r2SCAN gives MnFeCoGe (F-43m) a theoretical density of 8.82 g/cc, a formation energy with respect to competing phases of 127 meV atom⁻¹, a cohesion energy of 4.20 eV per atom and a density of states at the Fermi level of 0.48 per eV per atom.
Experimentally, AgGaO2 (R-3m) has a bulk modulus of 172 GPa (delafossite, powder, high-pressure X-ray diffraction). r2SCAN+rVV10 predicts that alpha-AgGaO2 (R-3m) has a bulk modulus B0 of 166 GPa.
r2SCAN predicts that Mn2Fe2GeP (P-6) has an atomic volume of 12 A^3/atom.
HSE06+D3 predicts that MgPdO2(OH)2 (Pm) has a calculated min. direct gap of 3.27 eV, a theoretical density of 5.05 g/cc and a formation energy with respect to competing phases of 28 meV atom⁻¹.
PBE predicts that Th2OsTe2 (P-3m1) has an E_f of -0.7 eV per atom.
r2SCAN gives NaVAs (P4/nmm) a max. atomic moment of 1.55 μB, a net magnetization of 0.00 T, a magnitude of the spin polarization at the Fermi level of 0.0 % and an energetic preference for ferromagnetism over the lowest-lying alternative ordering of -138 meV per magnetic atom.
PBE predicts that Y2OsIr3B4 (C2) has an E_f of -0.7 eV per atom.
HSE06 predicts that AcTeBr (Pnma) has a calculated band-gap energy of 1.7 eV.
G₀W₀@r2SCAN predicts that α-CsCl has a calculated smallest vertical QP gap minus fundamental QP gap (G₀W₀ without e–h interaction) of 0.00 eV.
HSE06 predicts that chalcopyrite CuBSe2 (I-42d) has a calculated band-gap energy of 2.4 eV.
r2SCAN gives KCoN (P4_2/mmc) a theoretical density of 3.26 g/cc and a cohesion energy of 3.39 eV per atom.
r2SCAN gives LuCu3Mn4O12 (Im-3) an E_f of -1.9 eV per atom.
PBE gives Gd2O2Se (P-3m1) an E_f of -3.1 eV per atom.
HSE06 gives Mn2(BF4)F3 (C2) an E_f of -2.9 eV per atom.
HSE06 gives PtGa2I8 (C2/m) a calculated band-gap energy of 2.5 eV.
r2SCAN predicts that Ta4Rh3B3 (Pm-3m) has a theoretical density of 12.83 g/cc, a formation energy with respect to competing phases of 532 meV atom⁻¹, a cohesion energy of 6.93 eV per atom and a density of states at the Fermi level of 0.52 per eV per atom.
r2SCAN gives VCoBe2 (I4/mmm) an E_f of -0.1 eV per atom.
r2SCAN predicts that Mn2BeAl (Fm-3m) has a net magnetization of 1.6 μB per atom.
r2SCAN+U gives Cu2FeCrO4 (R-3m) an E_f of -1.5 eV per atom.
the RPA on formation and cohesion (on PBEsol's orbitals) gives Li5In (C2/m) a RPA cohesive energy of 1.80 eV per atom.
r2SCAN+rVV10 predicts that TlCd2Se3 (P1) (remark: the crystal is unstable) has an exothermicity of the O2 uptake reaction of 3.08 eV per molecule.
r2SCAN gives LaRhC2 (Amm2) a shear modulus of 68 GPa and a Young's modulus (Y) of 177 GPa.
HSE06 predicts that RhVO4 (Cmm2) has a calculated band-gap energy of 1.0 eV.
r2SCAN+rVV10 gives Na2Hg3S4 (P-1) an E_f of -0.6 eV per atom.